Computed values

According to optB88-vdW, RbCrSnSe₄ [#1] has a largest single-site spin moment (m_max) of 3.097 Bohr magnetons.
At the rVV10 level, C₉H₅N [#2] (at 3 GPa) shows a computed Eg of 2.69 eV.
According to DFT (r2SCAN), Cr5Ga2C3 [R-3m] has a net magnetic moment μ of 0.64 Bohr magnetons per atom.
According to r²SCAN+SOC, Ca2Pt2Zn [Immm] has a formation energy of -0.92 eV atom⁻¹.
According to DFT (r2SCAN), HfZrSi2C4 [P3m1] (+1.5% biaxial strain in the (0001) plane) has an a-axis lattice constant of 3.377 Å, a lattice parameter c of 10.93 Å, a calculated density of 5.752 g/cm³, a mean nearest-neighbour (NN) spacing of 1.983 Å, a shortest Zr–neighbor distance in the first coordination shell of 2.118 Å and a d_max from Zr to its first coordination shell of 2.217 Å.
At the DFT (r2SCAN) level, Cu₇Au₂ [#162] shows a formation energy of 0.03 eV atom⁻¹.
According to hybrid DFT (HSE06), ordered Cd₀.₇₅Hg₀.₂₅S [#38] has a volume of 25.7 Å^3/atom.
According to DFT (PBEsol), Hf₄AgIn₃ [#139] has an electronic density of states near the Fermi level (within about 0.2 eV) of 0.752 states/eV per atom.
According to DFT (PBEsol), HfZr3O8 [C2/m] has a computed min. direct gap of 3.630 eV.
At the BEEF-vdW level, BaAu [Pm-3m] (remark: without LO-TO splitting) shows an ω_max(Γ) of 71 cm^-1.
At the OFR2 level, NpCuS₂ [#14] shows a largest single-site spin moment (m_max) of 3.784 Bohr magnetons.
At the rVV10 level, SnH₃BrClF [#62] shows a volume of 20.2 Å^3/atom.
According to HSE06+D3(BJ), C₁₀H₈N₂S [#2] has an electron effective mass of 2.56 m_0.
According to BEEF-vdW, HfPdCu [#107] has an electronic density of states near the Fermi level (within about 0.2 eV) of 0.423 states/eV per atom and a mean Fermi velocity ⟨vF⟩ of 4.779 10⁵ m/s.
According to DFT (r2SCAN), Ca₂TeSe₂ [#139] has a reciprocal of the direction-averaged inverse hole effective mass of 0.503 m_0 and a median photon energy of the optical transitions of 4.007 eV.
According to DFT (r2SCAN), BaIrIn₂ [#63] (at 1 GPa) has an electronic density of states near the Fermi level (within about 0.2 eV) of 0.459 states/eV per atom.
At the PET-OMat-S (machine-learned potential) level, Sr₄Ga₆O₁₂S [#217] (+0.75% biaxial strain in the (001) plane) shows a volume of 19.2 Å^3/atom.
According to DFT (r2SCAN), fluorite-type SiO₂ has a structural energy difference relative to the C2/m form of 1148 meV/atom.
According to DFT (r2SCAN), AgTiBi₂Te₄ [#10] (at 2 GPa) (remark: doubtful) has an electronic density of states near the Fermi level (within about 0.2 eV) of 0.569 states/eV per atom.
At the PET-MAD-S 1.6 (machine-learned potential) level, In₂ScB₂N₅ [#8] shows a formation energy of -0.49 eV atom⁻¹.
At the r²SCAN+D3(BJ) level, ordered Ta₃Te₁.₅S₀.₅ [#38] (at 6 GPa) shows a computed Eg of 0.00 eV.
At the rSCAN level, Pb3Cd2Se2Te3 [R3m] (remark: doubtful: it includes the strain energy of another functional's geometry) shows a formation energy of -0.52 eV atom⁻¹.
At the WC level, L12-ordered CoPt₃ (+1% uniaxial strain along [001], other dimensions held) shows a net magnetic moment μ of 0.69 Bohr magnetons per atom. In the lab, unstrained Co0.25Pt0.75 (Pm-3m) shows a saturation moment per atom of 0.61 μB.
According to PET-OMat-S (machine-learned potential), RuTiTaO₆ [#102] has a lowest q = 0 optical phonon frequency ν_opt (minus sign if imaginary) of 56.38 cm^-1.
According to WC, Fe₅Pt₄Co [#123] has a net magnetic moment μ of 1.78 Bohr magnetons per atom.
At the PBEsol+DMFT level, Ni₇Pb [#187] shows a computed Eg of 0.00 eV.
At the DFT (r2SCAN) level, Fe3Co2Al3 [R3m] (at 9 GPa) (remark: doubtful) shows a net magnetic moment μ of 0.49 Bohr magnetons per atom.
According to rev-vdW-DF2, Sn₄S₂OSe₃Te₂ [#6] (+0.8% biaxial strain in the (001) plane) has an electronic density of states near the Fermi level (within about 0.4 eV) of 0.301 states/eV per atom, an E(ε) − E(0) of 1.064 meV/atom and a mean in-plane normal stress in the tension-positive convention of 0.830 GPa.
According to hybrid DFT (HSE06), BiWN3 [R3c] has a computed Eg of 1.90 eV.
According to rev-vdW-DF2, NbWSe4 [Cm] (on the lattice of NbWS4) has a computed Eg of 0.00 eV.
According to DFT (r2SCAN), ZrMnPt₂ [#47] (+1% biaxial strain in the (001) plane) (remark: not the ground state) has a net magnetic moment μ of 0.00 Bohr magnetons per atom.
At the DFT (r2SCAN) level, Cu₃AuZn [#15] shows a volume of 13.2 Å^3/atom.